DFT results

- SrZrN2 (R-3m): DFT-HSE06 theoretical smallest valence-to-conduction band gap at the same k-point 1.686 eV
- delafossite CuScO2 (R-3m): PET-OMat-S (machine-learned potential) (remark: without LO-TO splitting) highest Γ-point phonon frequency 576 cm⁻¹
- STeTi (No. 164): r²SCAN+rVV10 density of states within about 0.2 eV of the Fermi energy 0.451 states/eV per atom
- LaLiS2 (No. 160): TASK reciprocal of the direction-averaged inverse hole effective mass 0.920 mₑ
- ClGaS (No. 160), on the lattice of AlSCl: DSH theoretical VBM–CBM gap 5.04 eV
- As2PSc6Se3 (No. 12), +2.4% uniaxial strain along [100]: DFT-PBEsol density of states within about 0.4 eV of the Fermi energy 0.397 states/eV per atom, strain energy Es 4.925 meV atom⁻¹, axial stress under uniaxial loading (tensile positive) 3.397 GPa
- Mo4TaTiW2 (No. 123): EAM (force field) lowest zone-centre optic mode frequency (negative when imaginary) 114.6 cm⁻¹
- Al2In2P3Sb (No. 160), +2% biaxial strain in the (11-20) plane, other dimensions held: DFT-r2SCAN (remark: without LO-TO splitting) highest Γ-point phonon frequency 416 cm⁻¹
- AgInSeTe (No. 24): PET-OMat-S (machine-learned potential) directionally averaged lattice thermal conductivity κL at room temperature 1.168 W/(m·K), mean phonon thermal conductivity κph at room temperature, excluding phonon-isotope scattering 1.171 W/(m·K)
- AsGa2InN2 (No. 156): DFT-PBEsol (remark: without LO-TO splitting) highest Γ-point phonon frequency 598 cm⁻¹
- Ag3Al2La2Ni (No. 156): DFT-HSE06 theoretical VBM–CBM gap 0.00 eV
- AlAuHf (No. 187): DFT-r2SCAN a-axis length 4.417 angstrom, c lattice constant 3.194 angstrom, theoretical density 12.38 g/cm3, mean nearest-neighbour distance 2.703 angstrom
- Hf2InC MAX phase (P63/mmc): TM cell volume per atom 17.3 A^3/atom
- AuCa2In4Ni (No. 38): DFT-PBEsol formation energy -0.49 eV/atom
- GaB2P2Sb (P3m1), at 20 GPa: r²SCANh (remark: doubtful: the step to a band edge, which was taken from another method's bands, may not hold here) theoretical VBM–CBM gap 0.37 eV
- AgCuO2 (No. 53): rSCAN density of states within about 0.2 eV of the Fermi energy 0.481 states/eV per atom
- Al2B2GaInSb6 (No. 8): DFT-PBEsol cell volume per atom 26.0 A^3/atom
- cerium nickel borocarbide (No. 139): DFT-PBEsol lowest zone-centre optic mode frequency (negative when imaginary) 138.4 cm⁻¹
- AlInSc (No. 216): DFT-PBEsol cell volume per atom 22.3 A^3/atom
- AlSe2Sn (No. 140): revTPSS density of states within about 0.4 eV of the Fermi energy 0.296 states/eV per atom
- Fe2SiSn3 (No. 107): AM05 theoretical VBM–CBM gap 0.00 eV
- La3Tl2 (No. 71): PET-OMAD-S (machine-learned potential) maximum zone-centre vibrational frequency of the computational cell 120.8 cm⁻¹
- AlBaCuSi2 (No. 119), -0.8% uniaxial strain along [001]: DFT-PBEsol density of states within about 0.2 eV of the Fermi energy 0.220 states/eV per atom, strain energy Es 0.323 meV atom⁻¹, axial stress under uniaxial loading (tensile positive) -0.827 GPa
- Cu2B2STe2Se (C2): v2-sregTM theoretical VBM–CBM gap 0.99 eV
- SrZrO3 (Pnma), -1% biaxial strain in the (001) plane: r²SCAN+D3(BJ)-ATM+SOC cell volume per atom 13.6 A^3/atom [experimental value: unstrained SrZrO3 (Pnma): volume 13.79 Å³/atom (diffraction)]
- AlBTa2 (No. 194): DFT-HSE06 density of states within about 0.2 eV of the Fermi energy 0.209 states/eV per atom
- BaLa2Pt (R3m): BEEF-vdW density of states within about 0.2 eV of the Fermi energy 1.450 states/eV per atom, average vF 1.667 10⁵ m/s
- BaMg2N2 (No. 164), at 3 GPa: DFT-r2SCAN theoretical smallest valence-to-conduction band gap at the same k-point 1.591 eV
- AlH5Tl2 (No. 123): DFT-PBEsol bulk elastic modulus 27 GPa
- AlIrTiZn (No. 216): DFT-r2SCAN effective mass of electrons 1.28 mₑ
- Cs2F5Ni (No. 123): PBEsol+U theoretical VBM–CBM gap 2.01 eV
- HfRu2Cd (P4/mmm): mBEEF density of states within about 0.2 eV of the Fermi energy 0.692 states/eV per atom, average vF 4.025 10⁵ m/s, spin polarisation near the Fermi level -23.57 %, highest spin moment of any atom 0.418 Bohr magnetons